{"compound": "Rb2Mn3O4", "space_group": "P-1", "system": "zinc substituting for manganese (Zn(Mn)) (site 2 of 2), 1/12 substitution", "method": "r2SCAN+rVV10", "remark": "not the ground state", "computed largest energy gap near the Fermi level [eV]": 0.273, "computed HOMO-LUMO gap [eV]": 0.273}
{"compound": "AgBGeO4", "space_group": "I-4", "system": "neutral vacant germanium site (Va(Ge)), supercell of 28 atoms", "method": "HSE06", "computed largest energy gap near the Fermi level [eV]": 1.979, "computed HOMO-LUMO gap [eV]": 1.311, "net spin magnetic moment per cell [μ_B]": 4, "largest atomic spin magnetic moment [μ_B]": 0.494}
{"compound": "WCo2Al", "space_group": "P4/mmm", "system": "(110) slab, 7.6 Å slab", "method": "HSE06", "computed bandgap energy [eV]": 0.0}
{"compound": "BaCuBi", "space_group": "I41md", "system": "(100) surface, 9.4 Å film", "method": "PBEsol", "workfunction [eV]": 2.9}
{"compound": "Cd3O2Cl2", "space_group": "P2_1/c", "system": "(001) slab, 6.0 Å slab", "method": "r²SCAN", "conduction band minimum below the vacuum level [eV]": 4.7}
{"compound": "Ga2AlSb3", "space_group": "Cc", "system": "P substituting for Sb (site 1 of 3), 16.7% P", "method": "DD-r2SCANH", "computed largest energy gap near the Fermi level [eV]": 0.870, "computed HOMO-LUMO gap [eV]": 0.870}
{"compound": "CsAsH", "space_group": "C2/m", "system": "sulfur substituting for arsenic (S(As)), 1/12 substitution", "method": "HSE06", "computed largest energy gap near the Fermi level [eV]": 1.284, "computed HOMO-LUMO gap [eV]": 0.000}
{"compound": "Hf4MoPd", "space_group": "P4/mmm", "system": "(110) slab, 4.7 Å slab", "method": "r²SCAN", "workfunction [eV]": 4.1}
{"compound": "ordered Mg0.4Zn0.6S0.6Te0.4", "space_group": "R3m", "system": "(11-20) slab, 8.2 Å slab", "method": "WC", "ionization potential [eV]": 5.5}
{"compound": "SbGaTe3", "space_group": "P21/m", "system": "sheet, 1 layer", "method": "r²SCAN", "conduction band minimum below the vacuum level [eV]": 4.5}
{"compound": "ScGa3Al2N6", "space_group": "R3", "system": "neutral Ga interstitial, 48-atom cell", "method": "r2SCAN50", "remark": "doubtful", "computed largest energy gap near the Fermi level [eV]": 2.715}
{"compound": "In2O3", "space_group": "C2/m", "method": "SevenNet-l3i5 (machine-learned potential)", "atomic volume [Å³/atom]": 13, "measured": "In2O3 (R-3c): volume 12.61 Å³/atom (diffraction)"}
{"compound": "MgSc4Ir2Cu", "space_group": "R-3m", "system": "neutral iridium-on-scandium antisite defect (Ir(Sc)) (next to 1 Cu, 4 Ir, 3 Mg and 6 Sc), supercell of 32 atoms", "method": "r²SCAN", "D(E) averaged from about 0.4 eV below to about 0.4 eV above E_F [states/eV per atom]": 0.597}
{"compound": "TiIr5", "space_group": "Cmmm", "system": "(100) slab, 7.6 Å slab", "method": "PBEsol", "D(E) averaged from about 0.2 eV below to about 0.2 eV above E_F [states/eV per atom]": 1.136}
{"compound": "Sc3Sn", "space_group": "Pm-3m", "method": "r²SCAN", "Hill-averaged Poisson ratio": 0.308, "v_L (polycrystal) [km/s]": 4.830, "polycrystalline transverse sound velocity [km/s]": 2.546, "Debye temperature derived from elastic moduli [K]": 298.0}
{"compound": "H2CuSe2O6", "space_group": "P2_1/c", "system": "silver substituting for copper (Ag(Cu)), 1/4 substitution", "method": "r2SCAN+rVV10", "remark": "not the ground state; doubtful: the cells may be in different spin or electronic states, so their differences needn't come from the stated change", "net spin magnetic moment per cell [μ_B]": 2}
{"compound": "EuCl2", "space_group": "Pnma", "system": "neutral Cl vacancy (3-fold site), 24-atom cell, Eu-rich", "method": "PBEsol", "defect formation energy [eV]": 0.5}
{"compound": "ordered CdSn0.5Ge0.5P2", "space_group": "I-4", "method": "MS0", "computed direct gap E_g,dir [eV]": 1.103}
{"compound": "CoPbO6At", "space_group": "P312", "method": "TASK", "computed largest energy gap near the Fermi level [eV]": 0.532, "computed HOMO-LUMO gap [eV]": 0.462}
{"compound": "Ca6RuO8", "space_group": "Fm-3m", "method": "rVV10", "D(E) averaged from about 0.4 eV below to about 0.4 eV above E_F [states/eV per atom]": 0.262, "DOS spin polarization near E_F [%]": -98.21, "largest atomic spin magnetic moment [μ_B]": 1.451}
{"compound": "La3Pd2Ag", "space_group": "R-3c", "system": "neutral silver-on-palladium antisite defect (Ag(Pd)), supercell of 24 atoms", "method": "PBEsol", "D(E) averaged from about 0.4 eV below to about 0.4 eV above E_F [states/eV per atom]": 0.916}
{"compound": "WVS3Se", "space_group": "P3m1", "system": "phosphorus substituting for sulfur (P(S)) (site 1 of 6), 1/18 substitution", "method": "r2SCAN+D3(BJ)-ATM", "D(E) averaged from about 0.4 eV below to about 0.4 eV above E_F [states/eV per atom]": 0.245, "DOS spin polarization near E_F [%]": -30.32, "net spin magnetic moment per cell [μ_B]": 5.828, "largest atomic spin magnetic moment [μ_B]": 0.980}
{"compound": "LaFe2Si", "system": "(11-20)-oriented slab, approximately 8 Å thick, indexed in the ordered unit cell, with Os on the outermost Fe sites", "method": "PBEsol", "computed bandgap energy [eV]": 0.0}
{"compound": "PdNi2B", "space_group": "Cmcm", "system": "chlorine substituting for boron (Cl(B)), 1/6 substitution", "method": "BEEF-vdW", "substitutional energy [eV]": 2.8}